Calculated properties

DFT-r2SCAN predicts that Cs4RbCuO2Te (space group P4/mmm) (remark: without LO-TO splitting) has a highest phonon wavenumber at q = 0 (without LO–TO splitting) of 609 cm⁻¹.
DFT-PBEsol predicts that CaMn3O6 (space group R3) (remark: without LO-TO splitting) has a highest phonon wavenumber at q = 0 (without LO–TO splitting) of 632 cm⁻¹.
PET-OMat-S (machine-learned potential) gives Ba4Sn2SeS7 (space group P1) a lowest Γ-point phonon frequency excluding acoustic modes (imaginary reported as negative) of 47.63 cm⁻¹.
GLLB-SC predicts that Hg2SiTe4 (space group I-42m) has a mh* (harmonic average over directions) of 0.201 mₑ.
DFT-PBEsol gives Hf2ZrVN4 (space group P4mm) (remark: not the ground state) an elastic stiffness constant C13 of 104.5 GPa, an elastic stiffness constant C33 of 561.3 GPa, an elastic stiffness constant C44 of 108.2 GPa, a Poisson's ratio from the Hill-averaged bulk and shear moduli of 0.258, a longitudinal sound speed in the polycrystalline material of 6.630 km/s and a transverse wave speed cT in a polycrystalline solid of 3.787 km/s.
DFT-HSE06 predicts that rhombohedral CaCu2Ni (space group #160) has a bulk elastic modulus of 62 GPa.
MACE-MPA-0 (machine-learned potential) predicts that tetragonal Ir2Mg3Rh (space group #123) has a lowest Γ-point phonon frequency excluding acoustic modes (imaginary reported as negative) of 84.50 cm⁻¹.
SCAN+rVV10 predicts that tetragonal Au4BaO4Sr (space group #119) has a cell volume per atom of 18.0 Å3/atom.
DFT-r2SCAN predicts that chalcopyrite N2SnZn (at a pressure of 5 GPa) has a lowest Γ-point phonon frequency excluding acoustic modes (imaginary reported as negative) of 140.4 cm⁻¹.
DFT-PBEsol predicts that Al4PSb3 (space group R3m) has a cell volume per atom of 26.8 Å3/atom.
RPA@r2SCAN gives hexagonal NiRuV (space group #187) an E_f of -0.05 eV per atom.
PET-OMat-S (machine-learned potential) predicts that tetragonal CuSe2Tl (space group #122) has a cell volume per atom of 26.6 Å3/atom. When it is measured, the volume is 24.81 Å³/atom (diffraction).